CO4Si (#65) | HSE03 | computed energy gap 3.05 eV
O8SiZr3 (#25), with the lattice vectors of Zr3TiO8 | revPBE | computed energy gap 2.30 eV
CaF2 (#225), +3% strain applied along the [001] axis | GW (G0W0 from PBE) | computed energy gap 10.49 eV; vs experiment: unstrained CaF2 (Fm-3m): band gap = 12.0 eV (approximate value)
O3SnZn2 (#186) | HSE06@PBE | computed energy gap 0.98 eV
CMoV (#156), ε_biax = +1% in the (11-20) plane | optB88-vdW | computed energy gap 0.00 eV; vs experiment: unstrained CMoV (hexagonal): band gap = 0 eV (a metal, no gap)
AuCs2I6In (#31) | HSE06@PBE | computed energy gap 1.05 eV
HfSrTe6, freestanding sheet | revPBE | computed energy gap 0.00 eV
GeHfO8Zr2 (#115) | r²SCAN | computed energy gap 1.54 eV
Al2Mn2PbSi (#99) | MS2 | computed energy gap 0.00 eV
In2Ga6Se5S3 (P3m1), -1.5% biaxial strain in the (0001) plane | HSE06@PBE | computed energy gap 1.76 eV
GaIn3P3Sb (#160), -1.5% (0001) biaxial strain, out-of-plane dimension fixed | GGA-PBE | computed energy gap 0.00 eV
N8Nb2Ti3W3 (#156), ε_biax = +2% in the (0001) plane | r²SCAN | computed energy gap 0.00 eV
MgSe2Zn (#160) | GGA-PBEsol | computed energy gap 1.57 eV
AlInO3 (#155), +1.5% strain applied along the [1-100] axis | HSE06@PBE | computed energy gap 4.07 eV
GeO4Sn (#65), +1% (001) biaxial strain, out-of-plane dimension fixed | PBE0@PBE | computed energy gap 3.27 eV
O4ScTa (#119) | r²SCAN+rVV10 | computed energy gap 3.20 eV
GeN8Si5 (#9), ε_biax = +2% in the (001) plane | GFN1-xTB (tight binding) | computed energy gap 3.67 eV
CoO (P63/mmc), on the lattice of FeO | GGA-PBEsol | computed energy gap 0.00 eV
O6PbSrZr2 (#123), with the lattice vectors of SrPbTi2O6 | HSE | computed energy gap 4.82 eV
CsLiH4SO5 (Cm), +3% biaxial strain in the (001) plane | HSE06@PBE | computed energy gap 5.41 eV
MgO3Zn2 (#119) | GW (G0W0 from PBE) | computed energy gap 2.97 eV; vs experiment: MgO3Zn2 (alloy, P63mc): band gap = 3.99 eV (film, optical transmission)
PbSeSnTe (#160), -3.6% (0001) biaxial strain, out-of-plane dimension fixed | GGA-PBEsol | computed energy gap 0.00 eV
cubic perovskite CsF3Sr | HSE06@PBE | computed energy gap 8.53 eV
CuFeMnNi (#47) | PW91 (remark: not the ground state) | computed energy gap 0.00 eV
AuI4Li3 (#139) | LDA (VWN) | computed energy gap 0.00 eV
CuAu-ordered GaInSb2, shear strain of +3.6% between the [110] and [001] directions | AM05 | computed energy gap 0.00 eV; vs experiment: unstrained Ga0.5In0.5Sb (alloy, F-43m): band gap = 0.34 eV
Al2As3Ga (#119) | HSE06@PBE | computed energy gap 2.02 eV
CaHg3 (#221) | GGA-PBE | computed energy gap 0.00 eV; vs experiment: CaHg3 (hP8 (Ni3Sn type), P63/mmc): band gap = 0 eV (a metal, no gap)
Janus PtSSe (P3m1), +2.4% biaxial strain in the (0001) plane | GGA-PBE | computed energy gap 0.00 eV
cubic HfO2 | r²SCAN | computed energy gap 3.95 eV; vs experiment: HfO2 (phase not stated): band gap = 5.8 eV (approximate value)
MoS2Se2W (#187), -2% strain applied along the [1-100] axis | GFN1-xTB (tight binding) | computed energy gap 1.42 eV; vs experiment: MoS2Se2W (alloy, P63/mmc): optical gap = 1.74 eV (nanostructure, UV-Vis absorbance)
FeB-type BMn (#62), pressurized to 1.5 GPa | DFT-LDA | computed energy gap 0.00 eV; vs experiment: BMn (Pnma) at ambient pressure: band gap = 0 eV (a metal, no gap)